Simulation summary

Calculations on Cs2HgSiSe4 (I-42m) with HISS yield an elastic modulus C33 of 85.98 GPa, an elastic modulus C44 of 4.13 GPa, a ν_VRH of 0.320, a vL (polycrystal) of 2.522 km/s, a polycrystalline transverse sound velocity of 1.298 km/s and a θD from elastic constants of 135.7 K.
Calculations on CaYAu2Ge2 (P-3m1) with DFT-PBEsol yield an elastic modulus C33 of 71.33 GPa, an elastic modulus C44 of 39.40 GPa, a ν_VRH of 0.269, a vL (polycrystal) of 3.841 km/s, a polycrystalline transverse sound velocity of 2.160 km/s and a θD from elastic constants of 259.7 K.
With DFT-PBEsol, we obtain for YCuSi (P-62m) an elastic modulus C33 of 198.4 GPa, an elastic modulus C44 of 89.79 GPa, a ν_VRH of 0.251, a vL (polycrystal) of 5.743 km/s, a polycrystalline transverse sound velocity of 3.313 km/s and a θD from elastic constants of 422.6 K.
With DFT (r2SCAN), we obtain for TaRhCo (P6_3/mmc) an elastic modulus C33 of 460.5 GPa, an elastic modulus C44 of 68.48 GPa, a ν_VRH of 0.336, a vL (polycrystal) of 5.371 km/s, a polycrystalline transverse sound velocity of 2.671 km/s and a θD from elastic constants of 373.4 K.
With HISS, we obtain for LaRh2Si2N (I4/mmm) an elastic modulus C33 of 380.8 GPa, an elastic modulus C44 of 81.59 GPa, a ν_VRH of 0.297, a vL (polycrystal) of 6.495 km/s, a polycrystalline transverse sound velocity of 3.492 km/s and a θD from elastic constants of 465.4 K.
Calculations on LaAg4In2 (I4/mmm) with DFT-PBEsol yield an elastic modulus C33 of 154.8 GPa, an elastic modulus C44 of 25.11 GPa, a ν_VRH of 0.335, a vL (polycrystal) of 3.758 km/s, a polycrystalline transverse sound velocity of 1.871 km/s and a θD from elastic constants of 227.9 K.
Calculations on Cd3TiRh4 (P4/mmm) with DFT-PBEsol yield an elastic modulus C33 of 211.3 GPa, an elastic modulus C44 of 91.61 GPa, a ν_VRH of 0.346, a vL (polycrystal) of 4.910 km/s, a polycrystalline transverse sound velocity of 2.381 km/s and a θD from elastic constants of 319.8 K.
With DFT-PBEsol, we obtain for Zr6MnIn2 (P-62m) an elastic modulus C33 of 152.7 GPa, an elastic modulus C44 of 40.79 GPa, a ν_VRH of 0.327, a vL (polycrystal) of 4.643 km/s, a polycrystalline transverse sound velocity of 2.352 km/s and a θD from elastic constants of 285.2 K.
Calculations on Zr3PtRh2Zn3 (P-62m) with DFT (r2SCAN) yield an elastic modulus C33 of 177.3 GPa, an elastic modulus C44 of 59.99 GPa, a ν_VRH of 0.370, a vL (polycrystal) of 4.762 km/s, a polycrystalline transverse sound velocity of 2.163 km/s and a θD from elastic constants of 282.5 K.
With DFT-PBEsol, we obtain for CuGa4AlTe8 (P-42m) an elastic modulus C33 of 53.23 GPa, an elastic modulus C44 of 26.41 GPa, a ν_VRH of 0.257, a vL (polycrystal) of 3.373 km/s, a polycrystalline transverse sound velocity of 1.930 km/s and a θD from elastic constants of 207.0 K.
Calculations on chalcopyrite MgSiAs2 with DFT-PBEsol yield an elastic modulus C33 of 67.96 GPa, an elastic modulus C44 of 40.96 GPa, a ν_VRH of 0.311, a vL (polycrystal) of 5.238 km/s, a polycrystalline transverse sound velocity of 2.742 km/s and a θD from elastic constants of 319.3 K.
With HISS, we obtain for Ta4Mo (R-3m) an elastic modulus C33 of 388.5 GPa, an elastic modulus C44 of 89.23 GPa, a ν_VRH of 0.331, a vL (polycrystal) of 4.647 km/s, a polycrystalline transverse sound velocity of 2.338 km/s and a θD from elastic constants of 300.7 K.
With rVV10, we obtain for Hf2ZrPbSe8 (P3m1) an elastic modulus C33 of 38.68 GPa, an elastic modulus C44 of 5.65 GPa and a ν_VRH of 0.298.
Calculations on SrMg2InSn (I4mm) with DFT-PBEsol yield an elastic modulus C33 of 88.09 GPa, an elastic modulus C44 of 31.42 GPa, a ν_VRH of 0.224, a vL (polycrystal) of 4.157 km/s, a polycrystalline transverse sound velocity of 2.479 km/s and a θD from elastic constants of 271.4 K.
With hybrid DFT (HSE06), we obtain for NaPbTlBr6 (P312) an elastic modulus C33 of 16.71 GPa, an elastic modulus C44 of 3.58 GPa, a ν_VRH of 0.350, a vL (polycrystal) of 2.030 km/s, a polycrystalline transverse sound velocity of 0.976 km/s and a θD from elastic constants of 99.71 K.
With DFT-PBEsol, we obtain for rocksaline MgMoN2 an elastic modulus C33 of 535.9 GPa, an elastic modulus C44 of 179.7 GPa, a ν_VRH of 0.199, a vL (polycrystal) of 9.053 km/s, a polycrystalline transverse sound velocity of 5.550 km/s and a θD from elastic constants of 859.5 K.
Calculations on RbTlHfF6 (P312) with DFT-PBEsol yield an elastic modulus C33 of 13.08 GPa, an elastic modulus C44 of 6.95 GPa, a ν_VRH of 0.329, a vL (polycrystal) of 2.243 km/s, a polycrystalline transverse sound velocity of 1.132 km/s and a θD from elastic constants of 135.5 K.
With SOGGA, we obtain for ordered LiMg0.5Hg0.5Sb (P-4m2) an elastic modulus C33 of 64.78 GPa, an elastic modulus C44 of 25.02 GPa, a ν_VRH of 0.276, a vL (polycrystal) of 3.593 km/s, a polycrystalline transverse sound velocity of 2.000 km/s and a θD from elastic constants of 230.2 K.
Calculations on YGe2NbO8 (I-4) with CAM-B3LYP yield an elastic modulus C33 of 283.0 GPa, an elastic modulus C44 of 70.90 GPa, a ν_VRH of 0.314, a vL (polycrystal) of 7.586 km/s, a polycrystalline transverse sound velocity of 3.950 km/s and a θD from elastic constants of 599.7 K.
Calculations on LuCuSi (P6_3mc) with DFT-PBEsol yield an elastic modulus C33 of 125.8 GPa, an elastic modulus C44 of 92.93 GPa, a ν_VRH of 0.228, a vL (polycrystal) of 4.856 km/s, a polycrystalline transverse sound velocity of 2.882 km/s and a θD from elastic constants of 372.2 K.
Calculations on TiPt2S2Se4 (P3m1) with rVV10 yield an elastic modulus C33 of 39.13 GPa, an elastic modulus C44 of 17.57 GPa and a ν_VRH of 0.265.
Calculations on LuSc3N4 (P4/mmm) with DFT (r2SCAN) yield an elastic modulus C33 of 416.2 GPa, an elastic modulus C44 of 168.5 GPa, a ν_VRH of 0.184, a vL (polycrystal) of 8.140 km/s, a polycrystalline transverse sound velocity of 5.066 km/s and a θD from elastic constants of 726.4 K.
Calculations on AlCo6P4 (P-6m2) with DFT-PBEsol yield an elastic modulus C33 of 322.2 GPa, an elastic modulus C44 of 79.19 GPa, a ν_VRH of 0.330, a vL (polycrystal) of 7.151 km/s, a polycrystalline transverse sound velocity of 3.600 km/s and a θD from elastic constants of 542.3 K.
With DFT-PBEsol, we obtain for BaMg2AgIn (I4mm) an elastic modulus C33 of 51.07 GPa, an elastic modulus C44 of 21.38 GPa, a ħω_p (directional average) of 4.832 eV, a basal-plane Drude plasma energy ħω_p of 4.939 eV, a c-axis Drude plasma frequency of 4.611 eV and an orientation-averaged ρλ product of 12.73 10⁻¹⁶ Ω m².
With DFT-PBEsol, we obtain for Zr3Ti3SiAs2 (P-62m) an elastic modulus C33 of 241.0 GPa, an elastic modulus C44 of 105.1 GPa, a ν_VRH of 0.250, a vL (polycrystal) of 6.492 km/s, a polycrystalline transverse sound velocity of 3.748 km/s and a θD from elastic constants of 480.3 K.
With hybrid DFT (HSE06), we obtain for Nb2Pt (I4/mcm) an elastic modulus C33 of 467.2 GPa, an elastic modulus C44 of 110.5 GPa, a ν_VRH of 0.304, a vL (polycrystal) of 5.566 km/s, a polycrystalline transverse sound velocity of 2.954 km/s and a θD from elastic constants of 378.5 K.
With DFT-PBEsol, we obtain for Mg4RhCu (P4/mmm) an elastic modulus C33 of 66.11 GPa, an elastic modulus C44 of 61.40 GPa, a ħω_p (directional average) of 5.946 eV, a basal-plane Drude plasma energy ħω_p of 6.167 eV, a c-axis Drude plasma frequency of 5.476 eV and an orientation-averaged ρλ product of 13.00 10⁻¹⁶ Ω m².
Calculations on wurtzite GaN (P63mc) with DFT (r2SCAN) yield an elastic modulus C33 of 399.8 GPa, an elastic modulus C44 of 97.07 GPa, a ν_VRH of 0.257, an estimated Vickers hardness (empirical correlation) of 16.96 GPa, a vL (polycrystal) of 7.518 km/s and a polycrystalline transverse sound velocity of 4.298 km/s. Experimentally, GaN (P63mc) has a C33 of 398 GPa (single crystal, 300 K), a C44 of 105 GPa (single crystal, 300 K), a Poisson's ratio of 0.18 (single crystal, 298 K), a microindentation hardness of 10.2 GPa (wurtzite), a longitudinal speed of sound of 8 km/s (wurtzite) and a transverse speed of sound of 4.444 km/s (single crystal, average of measured single-crystal elastic constants).
Calculations on Zr2TiNbGe2 (P-4m2) with DFT-PBEsol yield an elastic modulus C33 of 306.9 GPa, an elastic modulus C44 of 89.18 GPa, a ħω_p (directional average) of 3.548 eV, a basal-plane Drude plasma energy ħω_p of 3.791 eV, a c-axis Drude plasma frequency of 3.002 eV and an orientation-averaged ρλ product of 15.77 10⁻¹⁶ Ω m².
Calculations on Cs2RbBr3 (P-3m1) with DFT-PBEsol yield an elastic modulus C33 of 17.69 GPa, an elastic modulus C44 of 10.18 GPa, a ν_VRH of 0.297, a vL (polycrystal) of 2.389 km/s, a polycrystalline transverse sound velocity of 1.283 km/s and a θD from elastic constants of 120.4 K.
With hybrid DFT (HSE06), we obtain for LaRu2In2B (P4/mmm) an elastic modulus C33 of 212.5 GPa, an elastic modulus C44 of 76.09 GPa, a ν_VRH of 0.225, a vL (polycrystal) of 5.403 km/s, a polycrystalline transverse sound velocity of 3.219 km/s and a θD from elastic constants of 400.9 K.
With hybrid DFT (HSE06), we obtain for HfNbCu (P4/nmm) an elastic modulus C33 of 231.4 GPa, an elastic modulus C44 of 50.17 GPa, a ν_VRH of 0.324, a vL (polycrystal) of 4.450 km/s, a polycrystalline transverse sound velocity of 2.273 km/s and a θD from elastic constants of 293.1 K.